DFT results

indium monotelluride, ultrathin sheet, +0.5% uniaxial strain in its plane, at right angles to a shortest lattice vector | HSE06@PBE | theoretical VBM–CBM gap: 1.89 eV
trigonal Pt4IrAl3 in P3m1 | PBE | theoretical VBM–CBM gap: 0.00 eV
tetragonal aluminium tantalate in P-4m2 | HSE06@PBE | theoretical VBM–CBM gap: 5.05 eV
HfTiGe2O8 in Cm | PBEsol0 | theoretical VBM–CBM gap: 5.21 eV
gallium(II) selenide, ultrathin sheet, +3% uniaxial strain in its plane, at right angles to a shortest lattice vector, other dimensions held | HSE06@PBE | theoretical VBM–CBM gap: 2.21 eV
trigonal sulphur in P3221, +1.5% biaxial strain in the (0001) plane, other dimensions held | r2SCAN+D4 | theoretical VBM–CBM gap: 2.32 eV [experimental value: unstrained S (Fddd): band gap 2.5 eV]
Ge3Si3N8 in Cc, +4.5% shear strain between [010] and [001] | HSE06+D3(BJ) | theoretical VBM–CBM gap: 4.89 eV
hexagonal TaMo3S8 in P-6m2, -1.5% biaxial strain in the (0001) plane | LDA | theoretical VBM–CBM gap: 0.00 eV
YPbPS in P4/mmm, +1.2% biaxial strain in the (001) plane | PBE | theoretical VBM–CBM gap: 0.00 eV
α-NaFeO2-type SrHfN2 in R-3m | HSE06@PBE | theoretical VBM–CBM gap: 1.33 eV
monoclinic NiVBiO6 in Cc | HSE06 | theoretical VBM–CBM gap: 1.21 eV
trigonal YScAlN3 in P3m1, +0.8% uniaxial strain along [1-100] | PBE | theoretical VBM–CBM gap: 0.40 eV
monoclinic ordered MoSe0.75Te1.25 in Pm | GW (G0W0@PBE) | theoretical VBM–CBM gap: 0.91 eV
monoclinic Ta2Nb2As4SbP3 in Cm | PBE | theoretical VBM–CBM gap: 0.00 eV
K2HF in P4/mmm, +1% biaxial strain in the (110) plane | r2SCAN | theoretical VBM–CBM gap: 4.45 eV
GeS in R3m | PBE | theoretical VBM–CBM gap: 0.28 eV [experimental value: GeS (orthorhombic layered, Pnma): band gap 1.69 eV (80 K, optical absorption)]
monoclinic In8N7P in Cm | HSE06 | theoretical VBM–CBM gap: 0.00 eV
monoclinic Ge3HfO8 in C2/m | LDA | theoretical VBM–CBM gap: 1.94 eV
rock salt calcium selenide in Fm-3m | GW (G0W0@LDA) | theoretical VBM–CBM gap: 3.35 eV [experimental value: band gap 3.85 eV (NaCl type, single crystal, 2 K, indirect, X conduction band to Γ valence band)]
Sr2CuWS6 in Fm-3m | PBEsol | theoretical VBM–CBM gap: 0.00 eV
monoclinic Na2H8AsPO10 in Pm, at 9 GPa | HSE06@PBE | theoretical VBM–CBM gap: 6.84 eV
hexagonal thallium gallium sulfide in P-6m2 | PBE+D3(BJ) | theoretical VBM–CBM gap: 0.33 eV [experimental value: TlGaS2 (C2/c): band gap 2.45 eV (direct)]
rhombohedral Tl3SbO3 in R3m | r2SCAN | theoretical VBM–CBM gap: 1.47 eV
LiMnO2 in Fddd | RPBE | theoretical VBM–CBM gap: 1.18 eV